Calculated properties

compound	symmetry	case	functional	theoretical band gap [eV]	experiment
trigonal Bi2FeO6	P321	-	r2SCAN+U+rVV10	0.0	-
monoclinic K3GeTe3	C2/c	-	an optimally tuned hybrid with spin-orbit coupling	2.5	-
BeAl2SiN4	Pc	start: r²SCAN	GW (G0W0@r2SCAN)	7.3	-
trechmannite (AgAsS2)	-	-	evGW0	2.3	AgAsS2 (phase not stated): band gap = 2.08 eV (295 K, indirect, polarization perpendicular to crystal axis, indirect absorption edge)
tetragonal Cu8Sn	I4/mmm	-	r²SCAN	0.0	-
Mn13Al4Ge2Sb2O28	C2/m	-	r2SCAN+U	1.7	-
trigonal Zr2(CN2)N2	P-3m1	-	HSE	3.0	-
tetragonal BaO2	-	-	HSE	3.8	-
cubic Mg3Hg12WS16	I-43m	-	HSE	0.0	-
tetragonal CuGa3As2Te2	P-4m2	-	HSE06 with spin-orbit coupling	0.8	-
orthorhombic Ca3Rh2Bi3	Cmcm	-	r2SCAN+rVV10	0.0	-
Cu(CO)(HSO4)	P21/c	-	HSE	5.1	-
rhombohedral Li16Mn7MoTe8O48	R3	-	HSE	0.1	-
rhombohedral Ba4ZrTi3O12	R3m	-	HSE	4.2	-
CsSbTe2	R-3m	-	G0W0 with spin-orbit coupling	1.1	-
Cd4ZnO5	Cmc21	-	HSE	1.3	Cd0.8Zn0.2O (alloy, Fm-3m): optical gap = 2.52 eV (film, Optical gap)